Calculated properties

With HSE06 hybrid DFT, we obtain for zinc hexafluorostannate (R-3, no. 148) a calculated lowest direct bandgap of 6.21 eV.
Calculations on RbCuTe (P63/mmc) with r2SCAN+rVV10 yield a total magnetic moment per atom of 0.0 μ_B/atom.
Calculations on BiLiRh (P4/nmm, no. 129) with r2SCAN+rVV10 yield a cell volume per atom of 19 Å³ per atom.
Calculations on Ge4La3Mg4 (Immm, no. 71) with r2SCAN meta-GGA yield an enthalpy of formation of -0.7 eV per atom.
With r2SCAN meta-GGA, we obtain for interstitial H in Ca3Pd (Pnma) a binding energy Eb of one inserted H atom of 0.83 eV, a volume occupied by a single inserted H atom of -8.9 Å³ and a ΔM_tot of the cell on adding one H atom of 0.00 μ_B.
Calculations on the (101) facet of L10 PtZn (P4/mmm, no. 123) with r2SCAN meta-GGA yield a surface energy of 1.5 J/m2.
With r2SCAN+D4, we obtain for lutetium oxyiodide (P4/nmm, no. 129) a cell volume per atom of 23 Å³ per atom. In the lab, LuOI (P4/nmm) shows a volume of 22.80 Å³/atom (293 K, diffraction).
With r2SCAN meta-GGA, we obtain for the (103) facet of B2CaNi2 (I4/mmm, no. 139) (NM calculation) a surface energy of 1.3 J/m2.